Simulation summary

1. VSeBr (space group P2_1/m): r2SCAN+D3(BJ)+SOC largest on-site spin moment 2.025 Bohr magnetons, highest atom-resolved orbital moment mL in absolute value 0.018 Bohr magnetons
2. NbVF6 (space group I4/mmm), (001)-plane biaxial strain: +4.5%: HSE06 largest on-site spin moment 2.450 Bohr magnetons, energy relative to the unstrained structure 40.87 meV atom⁻¹, average in-plane normal stress (+ tensile, − compressive) 7.611 GPa
3. FeN4 (space group P-1), under biaxial strain of -3% in the (001) plane, other dimensions fixed: HSE06 largest on-site spin moment 0.001 Bohr magnetons
4. MnAl2Te4 (space group I-42m), shear strain of +2.25% between the [001] and [110] directions: LDA largest on-site spin moment 4.038 Bohr magnetons
5. BaSrCrTaO6 (space group F-43m), under an applied pressure of 6 GPa: HSE12 (remark: not the ground state) largest on-site spin moment 2.567 Bohr magnetons
6. CrSbF6 (space group R-3), shear strain of +1.5% between the [1-100] and [0001] directions: r2SCAN (remark: doubtful: it relaxed to a cell whose proportions differ from the given one's by over 8%) largest on-site spin moment 2.559 Bohr magnetons, energy relative to the unstrained structure 0.405 meV atom⁻¹, shear stress 0.597 GPa
7. LiRuF6 (space group P312): vdW-DF-C09 largest on-site spin moment 1.962 Bohr magnetons
8. Cu2Br3Cl (space group Pm), lattice fixed to that of Ag2Br3Cl: HSE06+D3(BJ) largest on-site spin moment 0.585 Bohr magnetons
9. CuAgSe4O10 (space group P-1): PBEsol+SOC largest on-site spin moment 0.001 Bohr magnetons
10. CoC2N2S2 (space group C2/m): rVV10 largest on-site spin moment 0.787 Bohr magnetons; vs observed: ordered moment = 3.02 μB (for Co, at 1.5 K, by neutron diffraction, on a powder)
11. ilmenite NiTiO3 (space group R-3): LDA (remark: not the ground state) largest on-site spin moment 1.495 Bohr magnetons; vs observed: ordered moment = 2.25 μB (ilmenite, for Ni)
12. rhombohedral V2O3: PBEsol+SOC largest on-site spin moment 1.147 Bohr magnetons, highest atom-resolved orbital moment mL in absolute value 0.029 Bohr magnetons; vs observed: ordered moment = 1.2 μB (for V)